DFT results

Pt<sub>3</sub>SnS<sub>8</sub>, 2D slab | HSE03+SOC | computed widest gap near the Fermi level 2.180 eV | computed gap between filled and empty levels 2.180 eV
scheelite-type calcium molybdate in I4<sub>1</sub>/a, Pd-for-Mo substitution, 1 out of 4 | DFT-HSE06 (remark: doubtful) | computed widest gap near the Fermi level 2.247 eV [measured: undoped CaMoO4 (I41/a): band gap = 4.76 eV (single crystal, optical absorption edge)]
ScY<sub>3</sub>O<sub>6</sub> in Cmc2<sub>1</sub> | DFT-HSE06 | computed widest gap near the Fermi level 5.434 eV | computed gap between filled and empty levels 5.434 eV
RbTlIn2I4 in P2/m, neutral I vacancy (next to 3 In, 1 Rb and 2 Tl), 32-atom cell | DFT-HSE06 | computed widest gap near the Fermi level 1.594 eV | computed gap between filled and empty levels 0.734 eV | net spin moment of the cell 1 μB | largest spin moment on one atom 0.148 μB
Lu<sub>2</sub>Ba<sub>2</sub>O<sub>5</sub> in P4/mmm | mBEEF | computed widest gap near the Fermi level 2.733 eV | computed gap between filled and empty levels 2.733 eV
NbS3-I in P-1, Pb substituting for Nb (site 1 of 2), 1 in 8 | r2SCAN+rVV10 | computed widest gap near the Fermi level 0.355 eV | computed gap between filled and empty levels 0.000 eV [measured: undoped NbS3 (P-1): band gap = 1.0 eV (photoconduction edge)]
InSiTe3 in P-31m, Mg substituting for In, 25% Mg | HLE17 | computed widest gap near the Fermi level 0.829 eV | computed gap between filled and empty levels 0.000 eV
ZnInAlO4 in Cmcm | evGW0@PBEsol | computed widest gap near the Fermi level 3.551 eV | computed gap between filled and empty levels 3.551 eV
delafossite CuYO<sub>2</sub> in R-3m, Ba-for-Y substitution, 1 out of 7 | DFT-HSE06 | computed widest gap near the Fermi level 3.330 eV | computed gap between filled and empty levels 0.000 eV | net spin moment of the cell 1 μB | largest spin moment on one atom 0.396 μB [measured: undoped CuYO2 (phase not stated): optical gap = 3.5 eV]
α-quartz germanium dioxide, Bi-for-Ge substitution, 1 out of 9 | HSE12 | computed widest gap near the Fermi level 2.317 eV | computed gap between filled and empty levels 1.765 eV | net spin moment of the cell 1 μB | largest spin moment on one atom 0.246 μB [measured: undoped GeO2 (hexagonal, quartz type, P3121): band gap = 6.6 eV]
Zn<sub>3</sub>S<sub>2</sub>Se in I-4m2 | r2SCAN+D3(BJ)-ATM | computed widest gap near the Fermi level 2.370 eV | computed gap between filled and empty levels 2.370 eV
Zn<sub>3</sub>BeO<sub>4</sub> in Pmn2<sub>1</sub>, Ga-for-Zn substitution (site 2 of 2), 1 out of 12 | r2SCAN+D4 | computed widest gap near the Fermi level 2.123 eV | computed gap between filled and empty levels 0.000 eV
Al<sub>2</sub>GaInN<sub>4</sub> in C2/m | GW (G0W0@HSE06) | computed widest gap near the Fermi level 3.698 eV | computed gap between filled and empty levels 3.698 eV
hexagonal perovskite Nb<sub>4</sub>Ba<sub>5</sub>O<sub>15</sub> | DD-r2SCANH | computed widest gap near the Fermi level 5.020 eV | computed gap between filled and empty levels 5.020 eV [measured: band gap = 3.59 eV (powder, UV-vis diffuse reflectance)]
inverse spinel copper(II) gallate in Imma, Si-for-Ga substitution (4-fold site), 1 out of 8 | r2SCAN+D4 | computed widest gap near the Fermi level 0.304 eV | computed gap between filled and empty levels 0.000 eV [measured: CuGa2O4 (amorphous): optical gap = 3.59 eV (film, as-deposited by RF sputtering, not crystallized, Tauc plot)]
Ga<sub>3</sub>Pb<sub>3</sub>Ge<sub>2</sub>SbO<sub>14</sub> in P321 | DD-r2SCANH | computed widest gap near the Fermi level 4.752 eV | computed gap between filled and empty levels 4.752 eV
Ti<sub>2</sub>CeO<sub>6</sub> in P-31m, neutral Ti vacancy, supercell size: 27 atoms | DFT-HSE06 | computed widest gap near the Fermi level 1.169 eV | computed gap between filled and empty levels 0.557 eV | net spin moment of the cell 4 μB | largest spin moment on one atom 0.705 μB [measured: undoped Ti2CeO6 (C2/m): band gap = 2.7 eV]
Bi<sub>2</sub>Sr<sub>3</sub>Se<sub>6</sub> in R-3m, Sn-for-Bi substitution, 1 out of 6 | r2SCAN+D3(BJ)-ATM | computed widest gap near the Fermi level 0.420 eV | computed gap between filled and empty levels 0.142 eV
Ga<sub>4</sub>CaSrO<sub>8</sub> in Imm2, neutral O self-interstitial, supercell size: 28 atoms | DFT-HSE06 | computed widest gap near the Fermi level 4.456 eV | computed gap between filled and empty levels 4.456 eV
K2NaLiTe2 in P-4m2, neutral Te vacancy, 24-atom cell | r2SCANh | computed widest gap near the Fermi level 1.557 eV | computed gap between filled and empty levels 1.247 eV
CuCNS in P63mc | DFT-HSE06 | computed widest gap near the Fermi level 3.192 eV | computed gap between filled and empty levels 3.192 eV [measured: band gap = 3.6 eV]
GaIn<sub>7</sub>Te<sub>4</sub>Se<sub>4</sub> in Pm, S-for-Se substitution (site 2 of 4), dopant: S, 25% | HSE03 | computed widest gap near the Fermi level 0.645 eV | computed gap between filled and empty levels 0.645 eV
Zn<sub>2</sub>Hg<sub>2</sub>MgSe<sub>5</sub> in I-4m2 | DFT-HSE06 | computed widest gap near the Fermi level 1.331 eV | computed gap between filled and empty levels 1.331 eV
InNa<sub>3</sub>Cl<sub>6</sub> in R-3, Te-for-Cl substitution, 1 out of 18 | DD-r2SCANH (remark: doubtful) | computed widest gap near the Fermi level 3.355 eV
BiCuSrS<sub>3</sub> in Cmcm, neutral S vacancy (6-fold site), supercell size: 36 atoms | DFT-HSE06 | computed widest gap near the Fermi level 1.160 eV | computed gap between filled and empty levels 1.160 eV
cinnabar-type mercury telluride, Co-for-Hg substitution, dopant: Co, 8.33% | DFT-HSE06 | computed widest gap near the Fermi level 1.212 eV | computed gap between filled and empty levels 1.212 eV | net spin moment of the cell 3 μB | largest spin moment on one atom 2.599 μB [measured: undoped HgTe (F-43m): band gap = 0 eV (a semimetal, at an unstated temperature)]
KNa4I5 in Immm, Sr substituting for K, 1 in 5 | EV93 | computed widest gap near the Fermi level 4.311 eV | computed gap between filled and empty levels 0.000 eV
HgAg<sub>2</sub>SiS<sub>4</sub> in Pmn2<sub>1</sub>, Sb-for-Hg substitution, 1 out of 4 | TASK | computed widest gap near the Fermi level 0.846 eV | computed gap between filled and empty levels 0.846 eV
Nb3Ni5Sb5 in P1, Mo substituting for Nb (site 1 of 2), 1 in 6 | DFT-HSE06 | computed widest gap near the Fermi level 0.550 eV | computed gap between filled and empty levels 0.000 eV
SnBa<sub>2</sub>Te<sub>3</sub> in P-3m1, neutral Te vacancy (next to 3 Ba and 3 Sn), supercell size: 24 atoms | DFT-r2SCAN | computed widest gap near the Fermi level 0.795 eV | computed gap between filled and empty levels 0.795 eV
hexagonal gallium phosphide, Au-for-Ga substitution, 1 out of 18 | DFT-HSE06 | computed widest gap near the Fermi level 1.739 eV | computed gap between filled and empty levels 0.000 eV [measured: GaP (P63mc): band gap = 2.19 eV (nanostructure, film, 10 K, photoluminescence excitation)]
Mo<sub>2</sub>WTa<sub>2</sub>S<sub>10</sub>, neutral W antisite on the Ta site (site 1 of 2) in a sheet, supercell size: 30 atoms | DFT-HSE06 | computed widest gap near the Fermi level 1.243 eV | computed gap between filled and empty levels 0.000 eV